Computed values

1. YGa2 in P6/mmm, at the lattice parameters of YSi2: LDA near-Fermi-level density of states (DOS, window half-width ≈ 0.2 eV) 0.412 states/eV per atom, ⟨v_F⟩ 6.210 10⁵ m/s
2. InB3P4 in I-42m: PET-OMAD-S (machine-learned potential) elastic stiffness coefficient c44 103.2 GPa, ν_VRH 0.233, empirically predicted hardness H_V 12.66 GPa, aggregate compressional wave velocity V_P 7.823 km/s, transverse elastic wave velocity in the polycrystal 4.617 km/s, Debye temperature from elastic wave velocities 627.4 K
3. zinc blende GaP: PET-MAD-S 1.6 (machine-learned potential) average lattice thermal conductivity at room temperature 95.46 W/m·K, isotopically pure lattice thermal conductivity κ_pure at room temperature, averaged over x, y and z 104.7 W/m·K; vs experimental value: thermal conductivity 110 W/(m K) (300 K)
4. HfMoTi2N4 in P4mm: PBEsol near-Fermi-level density of states (DOS, window half-width ≈ 0.2 eV) 0.476 states/eV per atom, G_Hill 142.8 GPa, polycrystalline Young's modulus (Hill) 369.6 GPa, elastic stiffness coefficient c11 507.1 GPa, elastic stiffness coefficient c12 270.3 GPa, elastic stiffness coefficient c13 128.4 GPa
5. NiAs-type SnCu: PET-MAD-S 1.6 (machine-learned potential) mean atomic volume 19 A^3/atom; vs experimental value: volume 19.33 Å³/atom (diffraction)
6. chalcopyrite-type LiPN2, P = 5 GPa: PBEsol mean atomic volume 9 A^3/atom; vs experimental value: LiPN2 (I-42d) at ambient pressure: volume 9.31 Å³/atom (diffraction)
7. wurtzite AlN in P63mc: PBEsol (remark: without LO-TO splitting) highest-frequency Γ mode without LO–TO splitting 715 cm^-1; vs experimental value: AlN (F-43m): highest zone-centre phonon 646 cm⁻¹ (film, infrared spectroscopic ellipsometry)
8. zincite (ZnO), +1.2% equibiaxial strain in (0001): LDA calculated band-gap energy 0.8 eV; vs experimental value: unstrained ZnO (P63mc): band gap 3.37 eV (powder, 10 K, photoluminescence)
9. AlB2-type YB2 in P6/mmm, -3.6% biaxial strain in the (0001) plane, other dimensions held: LDA (VWN) near-Fermi-level density of states (DOS, window half-width ≈ 0.2 eV) 0.387 states/eV per atom, ⟨v_F⟩ 5.564 10⁵ m/s
10. SrZn2As2 in P-3m1, at the lattice parameters of SrZn2P2: PBEsol mean nearest-neighbour (NN) spacing 2.561 angstrom, average As-site bond length (4 nearest neighbors) 2.474 angstrom
11. TiNbCu2 in Pmmm, on the lattice of TiMoCu2: r2SCAN near-Fermi-level density of states (DOS, window half-width ≈ 0.2 eV) 0.819 states/eV per atom, ⟨v_F⟩ 4.181 10⁵ m/s, free-carrier plasma energy averaged over all directions 6.303 eV, product of resistivity and electron mean free path, averaged over directions 6.813 10⁻¹⁶ Ω m²
12. layered alpha-LiAlO2: rigid-ion Morse (force field) lowest Γ-point phonon frequency excluding acoustic modes (imaginary reported as negative) 298.1 cm^-1
13. Al2PSb in P-4m2, +1% strain applied along the [100] axis: GW (G0W0@PBE) calculated band-gap energy 1.2 eV
14. TaNbAg2 in P4/mmm: r2SCAN c-axis resistivity scaling figure of merit (ρ_0λ) 13.04 10⁻¹⁶ Ω m²
15. α-MgH2, -1% strain applied along the [110] axis: SCAN calculated band-gap energy 4.2 eV
16. D022 NbPd3 in I4/mmm: r2SCAN (ρλ)_ab 11.68 10⁻¹⁶ Ω m², c-axis resistivity scaling figure of merit (ρ_0λ) 19.25 10⁻¹⁶ Ω m²
17. body-centered cubic Nb, P = 10 GPa: PBE near-Fermi-level density of states (DOS, window half-width ≈ 0.2 eV) 1.392 states/eV per atom, ⟨v_F⟩ 6.027 10⁵ m/s, free-carrier plasma energy averaged over all directions 9.886 eV, product of resistivity and electron mean free path, averaged over directions 3.677 10⁻¹⁶ Ω m²; vs experimental value: Nb (Im-3m) at ambient pressure: plasma energy 7.21 eV (from infrared Drude fit, optical), product of resistivity and mean free path 3.7 10⁻¹⁶ Ω m² (the empirical constant of Goodman and Kuhn)
18. hcp Cd in P63/mmc, +1.5% biaxial strain in the (10-10) plane, other dimensions held: r2SCAN calculated band-gap energy 0.0 eV; vs experimental value: unstrained Cd (P63/mmc): band gap 0 eV (a metal, no gap)
19. Cs3Sb in P6_3/mmc: LDA mean atomic volume 49 A^3/atom
20. GaAl2NP2 in P3m1, -0.75% equibiaxial strain in (0001): PET-MAD-S 1.6 (machine-learned potential) strain energy 1.204 meV/atom, average in-plane stress (σ_xx + σ_yy)/2 (tensile > 0) -1.550 GPa
21. GaAl2N3 in P3m1, under biaxial strain of -3% in the (0001) plane, other dimensions fixed: PBE strain energy 33.05 meV/atom, average in-plane stress (σ_xx + σ_yy)/2 (tensile > 0) -16.61 GPa
22. pyrite-type RhSe2 in Pa-3: PBEsol enthalpy of formation -0.5 eV atom⁻¹
23. AgTi3 in I4/mmm: r2SCAN calculated band-gap energy 0.0 eV
24. Ni3Y2S2 in R-3m: PBEsol (remark: without LO-TO splitting) highest-frequency Γ mode without LO–TO splitting 359 cm^-1